Within vdW-DF-C09, titanium dioxide (TiO2) in Fm-3m (same cell size and shape as ZrO2) is found to have a computed lowest direct bandgap of 1.504 eV. Experimentally, unstrained TiO2 (anatase, I41/amd) has a smallest direct gap of 3.98 eV (experiment quoted from earlier work).